Calculated properties

Q: What does r2SCAN+D3(BJ) give for La2STe2 (R-3m) (+3% biaxial strain parallel to (0001))?
A: The calculated Eg (direct) is 1.623 eV.

Task: estimate the DFT-HSE06 result for fergusonite NbO4Y (C2/c).
Answer: shortest Nb–neighbor distance in the first coordination shell 1.842 Å and first-shell Nb bond distance (max.) 1.912 Å

Q: What does DFT-HSE06 give for Br3IMgRb2 (Immm)?
A: The formation energy per atom is -1.72 eV per atom.

Task: estimate the r2SCAN+D3(BJ) result for C6H2Ga2Cl2O4 (P-1) (uniaxial strain ε = +1.6% along [100]).
Answer: average volume per atom 12.9 Å3/atom

Experimentally, unstrained Ni2CuSn (Fm-3m) has a volume of 13.05 Å³/atom (diffraction).
Task: estimate the CHGNet 0.3.0 (machine-learned potential) result for Ni2CuSn (Fm-3m) (-3% biaxial strain in the (111) plane).
Answer: average volume per atom 13.1 Å3/atom

Q: What does DFT-r2SCAN give for intermetallic TiMoNi4Ag2 (P-4m2)?
A: The ρ is 9.134 g/cm³, the average nearest-neighbour interatomic distance is 2.614 Å, the unit-cell edge length a is 3.696 Å, the c lattice constant is 7.909 Å and the ⟨d⟩ from the Ni site to its 12 NNs is 2.676 Å.

Q: What does WC give for lithium zinc gallium sulfide (LiZn2GaS4) (I-42m)?
A: The electron effective mass m* is 0.21 m0.

Q: What does TM give for hafnium titanium chromium nitride (Hf2Ti2Cr3N7) (R3m) (pressure: 3 GPa)?
A: The calculated bandgap is 0.00 eV.

Measurements on TiOBr (Pmmn) find a volume of 18.77 Å³/atom (diffraction).
Q: What does rVV10 give for TiOBr (Pmmn)?
A: The average volume per atom is 18.3 Å3/atom.

Q: What does DFT-HSE06 give for intermetallic ScPt2Hg (P4/mmm)?
A: The average DOS within approximately ±0.2 eV of the Fermi level is 0.325 states/eV per atom and the mean magnitude of the group velocity on the Fermi surface is 7.434 10⁵ m/s.

Task: estimate the DFT-PBEsol result for BGaNa2O4 (I-4).
Answer: elastic stiffness coefficient c13 85.18 GPa, elastic stiffness coefficient c33 101.9 GPa, elastic stiffness coefficient c44 76.86 GPa, Hill-averaged Poisson ratio 0.294, aggregate compressional wave velocity VP 6.725 km/s and vt (polycrystal) 3.631 km/s

Q: What does HISS give for SiAl2C (R-3m)?
A: The average DOS within approximately ±0.2 eV of the Fermi level is 0.166 states/eV per atom and the mean magnitude of the group velocity on the Fermi surface is 11.23 10⁵ m/s.

Q: What does DFT-PBEsol give for gold indium tin antimonide (Au2In2SnSb) (R3m)?
A: The bulk elastic modulus is 76 GPa.

Task: estimate the CAM-B3LYP result for AgBr2Cl2LiTl2 (Pmm2).
Answer: calculated bandgap 5.67 eV

Q: What does HISS give for Ga2In2As3Sb (P3m1)?
A: The average volume per atom is 26.6 Å3/atom.

Task: estimate the r2SCAN+D3(BJ) result for C6H12N2S4 (P-1) (pressure: 4 GPa).
Answer: first-shell H bond distance (max.) 1.088 Å and volumetric strain -14.10 %